Pb3STeSe (space group C2/m), +2.4% biaxial strain in the (100) plane
functional: HSE06
calculated band-gap energy: 0.70 eV

rhombohedral Al₄C₃
functional: LC-ωPBE
calculated band-gap energy: 7.26 eV
experiment: band gap 2.3 eV (single crystal, optical absorption)

GeS₂ (space group I4̄2d, #122), (100) biaxial strain, ε = -1%
functional: r2SCAN
calculated band-gap energy: 2.94 eV
experiment: unstrained GeS2 (amorphous): optical gap 3.07 eV

In₃Sc₄N₇ (space group I4/mmm, #139)
functional: TASK
calculated band-gap energy: 1.29 eV

AuS₂TaO₇ (space group Cmcm, #63)
functional: HSE06+D3(BJ)
calculated band-gap energy: 2.89 eV

GaAgP₂Se₆ (space group P3̄1c, #163), (0001) biaxial strain, ε = +1%
functional: r2SCANh
calculated band-gap energy: 1.43 eV
experiment: unstrained GaAgP2Se6 (α, orthorhombic, Pbca): band gap 2.6 eV

YNiSb (space group F-43m)
functional: GW (G₀W₀@PBE)
calculated band-gap energy: 0.89 eV

MnLiKO₂ (space group C2/m, #12), ferromagnetic (010) planes stacked antiferromagnetically
functional: HISS
calculated band-gap energy: 3.26 eV

BiLaRb₂Te₄ (space group P2/m, #10), under 1 GPa pressure
functional: HSE06
calculated band-gap energy: 2.12 eV

Ir5Pd (space group P4/mmm)
functional: HSE06
calculated band-gap energy: 0.00 eV

WSn3Se8 (space group P2/m)
functional: HSE06
calculated band-gap energy: 0.00 eV

cubic Mn₇LaO₁₂
functional: r2SCAN
calculated band-gap energy: 0.00 eV

AlIn₂P₂As (space group Cm, #8)
functional: PBEsol
calculated band-gap energy: 0.87 eV

orthorhombic PdTi martensite, -3.6% strain applied along the [100] axis
functional: rSCAN
calculated band-gap energy: 0.00 eV

In4AlP4Sb (space group R3m), -1% uniaxial strain along [0001]
functional: HSE06
calculated band-gap energy: 0.19 eV

Cd₂TeSO₈ (space group P4̄m2, #115)
functional: DD-PBE0
calculated band-gap energy: 6.73 eV

In₂Ti₆O (space group Fm3̄m, #225)
functional: r2SCAN
calculated band-gap energy: 0.16 eV

Zr2Ir2SnAl (space group P-6m2)
functional: HSE06
calculated band-gap energy: 0.00 eV

Pb₃MnO₈ (space group R3̄m, #166)
functional: vdW-DF-C09
calculated band-gap energy: 0.00 eV

Bi2Sb2Se3 (space group R-3m)
functional: r2SCAN+D3(BJ)
calculated band-gap energy: 0.00 eV

BiCuTe (space group C2/c, #15), lattice fixed to that of AuBiTe
functional: HSE12
calculated band-gap energy: 0.33 eV

CoTaSc₂ (space group Imm2, #44), (010) biaxial strain, ε∥ = +2%, ε⊥ = 0
functional: HSE06
calculated band-gap energy: 0.00 eV

Al₄CuNi₂ (space group C2/m, #12)
functional: HSEsol
calculated band-gap energy: 0.00 eV

Ga₂Ag₂Se₃S (space group Fmm2, #42)
functional: HSE06
calculated band-gap energy: 1.08 eV

Zn₇Pt (space group Fm3̄m, #225), (110) biaxial strain, ε = +1.5%
functional: r2SCAN
calculated band-gap energy: 0.00 eV

SnIn₃Sc₃Se₈ (space group R3̄m, #166)
functional: HSE06
calculated band-gap energy: 0.00 eV

Pt3SSe5 (space group P31m)
functional: rev-vdW-DF2
calculated band-gap energy: 0.00 eV

Pb₂Hg₃CdSi₂P₈ (space group C2, #5)
functional: rSCAN
calculated band-gap energy: 0.00 eV

NiPt₂Hf₃Si₃ (space group Imm2, #44)
functional: r2SCAN
calculated band-gap energy: 0.97 eV

Cd₄BeSe₃Te₂ (space group Imm2, #44), lattice fixed to that of BeZn₄Se₃Te₂
functional: HSE06
calculated band-gap energy: 1.93 eV

CaIrPb2 (space group Cmcm), -1% biaxial strain in the (001) plane
functional: HSE06
calculated band-gap energy: 0.00 eV

In₃BP₂Sb₂ (space group Pm, #6)
functional: HSE06
calculated band-gap energy: 0.00 eV